Simulation summary

We ran PBEsol+D3 on the ordered Mg0.4Cd0.6S0.6Se0.4(11-20) surface (R3m) (4.1 Å film) (remark: doubtful: it includes the strain energy of another functional's geometry) and found that its surface energy σ is 0.58 J/m².
In experiments on BiTaO4 (P-1), the band gap is 3.06 eV (powder, UV-vis diffuse reflectance). We ran DSH on beta-bismuth tantalate and found that its theoretical width of the largest electronic gap close to E_F is 4.909 eV and its theoretical HOMO-LUMO gap is 4.909 eV.
When a sheet of HfSnPtSe6 (Cm) (1 layer) is calculated with PBEsol, the theoretical bandgap is 0.79 eV.
When Cd_Mg in Mg6Si2N (Fm-3m) (1 in 48) is calculated with LDA, the average DOS within approximately ±0.4 eV of the Fermi level is 0.346 states/eV per atom.
We ran r2SCAN+rVV10 on I_Te (site 2 of 4) in ordered Hf0.5Ti0.5Te2 (P-3m1) (1 in 24) and found that its average DOS within approximately ±0.4 eV of the Fermi level is 0.425 states/eV per atom.
We ran RPA@r2SCAN on HfZrSe4 (P2/m) and found that its energy of mixing ΔE_mix (reference states: ZrSe2 and HfSe2, both in space group R-3m) is 10.15 meV/atom.
We ran HSE12s on the SrHSBr(11-20) surface (P63mc) (4.7 Å film) and found that its conduction band minimum below the vacuum level is 2.36 eV.
We ran PET-OMat-S+D3(BJ) (machine-learned potential) on Zn substituting for Si (site 2 of 2) in moganite (SiO2) (C2/c) (1 in 18) and found that its substitution energy is 8.95 eV.
We ran r²SCAN on Rh_V (q = 0) in Mg2VRh5B2 (P4/mbm) (40-atom cell, from the pure elements) and found that its ΔE_f is 1.26 eV.
We ran MACE-MPA-0 (machine-learned potential) on ordered BaSe0.6S0.2Te0.2 (Imm2) and found that its formation energy per atom is -1.99 eV atom⁻¹.
When P_Si in GeSiC3 (R-3m) (1 in 8) is calculated with MS-B86bl (remark: doubtful: it includes the strain energy of another functional's geometry), the substitution energy is 1.36 eV.
When the (110) surface of Ti2WCu (P4/mmm) (8.9 Å film) is calculated with r2SCAN+SOC, the average DOS within approximately ±0.2 eV of the Fermi level is 0.991 states/eV per atom.
When a slab model of the (100) surface of Sr2IrO3 (about 7 Å thick (on the ordered crystal's own axes), with Co for the outermost Ir) is calculated with HSE06, the average DOS within approximately ±0.2 eV of the Fermi level is 0.112 states/eV per atom, the spin polarization near the Fermi level is 33.87 % and the highest spin magnetic moment among all atomic sites is 2.233 μ_B.
When the (010) surface of Hf2S3 (C2/m) (15.9 Å film) is calculated with HSE06, the average DOS within approximately ±0.2 eV of the Fermi level is 0.309 states/eV per atom.
We ran PBEsol on O_i (q = 0) in Sc3Al3WO12 (R3) (38-atom cell) and found that its theoretical width of the largest electronic gap close to E_F is 2.673 eV and its theoretical HOMO-LUMO gap is 0.000 eV.
We ran BEEF-vdW on the Mg2La3Au3Sn(010) surface (Amm2) (6.5 Å film) and found that its work function φ is 3.16 eV.